Calculated properties

Within EAM (force field), rhombohedral CoPt₃ (R3̄m, No. 166) is found to have an atomic volume of 14 Å3/atom. When CoPt3 (Pm-3m) is measured, the volume is 14.06 Å³/atom (diffraction).

Within rVV10, trigonal Ti₄STe₇ (P3m1, No. 156) is found to have an atomic volume of 27 Å3/atom.

hexagonal TiBiTe₂ (P6̄m2, No. 187) was studied in r2SCAN, where its atomic volume equals 30 Å3/atom.

Within PBEsol, Mg2HgZn5Se8 (P3m1) (+3% uniaxial strain along [11-20]) is found to have an atomic volume of 24 Å3/atom.

Within SCAN+rVV10, trigonal Sn₃Pb₃Si₂ (P3m1, No. 156) is found to have an atomic volume of 32 Å3/atom.

tetragonal CdZnSn₂As₄ (I4̄, No. 82) was studied in PBEsol, where its atomic volume equals 26 Å3/atom.

α-Ge (under an applied pressure of 2 GPa) was studied in PBEsol, where its atomic volume equals 22 Å3/atom. In the lab, Ge (Fd-3m) at ambient pressure shows a volume of 22.63 Å³/atom (298 K, diffraction).

Within LDA, tetragonal Ga₄AlP₅ (I4̄, No. 82) is found to have an atomic volume of 20 Å3/atom.

Within PBEsol, cubic TiOs₂Ge (Fm3̄m, No. 225) is found to have an atomic volume of 14 Å3/atom.

CsRbLi3I5 (Cm) was studied in PET-OMat-S+D3(BJ) (machine-learned potential), where its atomic volume equals 36 Å3/atom.

2H-SnS₂ (ε_biax = +0.8% in the (101̄0) plane) was studied in HSE06+D3, where its atomic volume equals 24 Å3/atom.

Within PBEsol, GaScIn2N4 (Cm) (+2% biaxial strain in the (100) plane) is found to have an atomic volume of 12 Å3/atom.